First-principles data

[HSE06@PBE] CHfSiO6 in P1, +2% biaxial strain in the (100) plane: theoretical smallest direct gap = 6.685 eV
[HSE] Ge9Si in Imm2: theoretical smallest direct gap = 1.035 eV
[GGA-PBE] HfSe₂O₆ in P2₁/c: theoretical smallest direct gap = 4.254 eV
[PBE+D3(BJ)] ZnS (zinc(II) sulfide) in P3m1: theoretical smallest direct gap = 2.384 eV; vs observed: ZnS (sphalerite, F-43m): band gap 3.6 eV (at Γ)
[PBE0] CsCu₂Cl₃ in Cmcm: theoretical smallest direct gap = 4.418 eV; vs observed: CsCu2Cl3 (Cmcm): optical gap 4.33 eV (film, 90 K, optical absorption)
[r²SCAN] tetragonal silicon disulfide in I4̄2d: theoretical smallest direct gap = 3.699 eV
[GGA-PBEsol] Cd5STe4 in R3m, +1.6% uniaxial strain along [11-20]: theoretical smallest direct gap = 0.230 eV
[PBE0] ordered Si₀.₁₂₅Ge₀.₈₇₅ in P3m1, uniaxial strain ∥ [0001]: -1.5%: theoretical smallest direct gap = 1.248 eV
[GGA-PBE] K₄SbTaO₆ in P3, uniaxial strain ∥ [0001]: -4.5%: theoretical smallest direct gap = 3.248 eV
[PBE+D3(BJ)] B3 zinc(II) oxide: theoretical smallest direct gap = 0.647 eV; vs observed: band gap 3.27 eV (zinc blende)
[GLLB-SC] SbSBr in Pnma, +1.5% biaxial strain in the (001) plane: theoretical smallest direct gap = 2.950 eV; vs observed: unstrained SbSBr (SbSI type, Pnma): band gap 2.22 eV
[GGA-PBE] ordered Sn₀.₂₅Si₀.₇₅O₂ in C2: theoretical smallest direct gap = 3.595 eV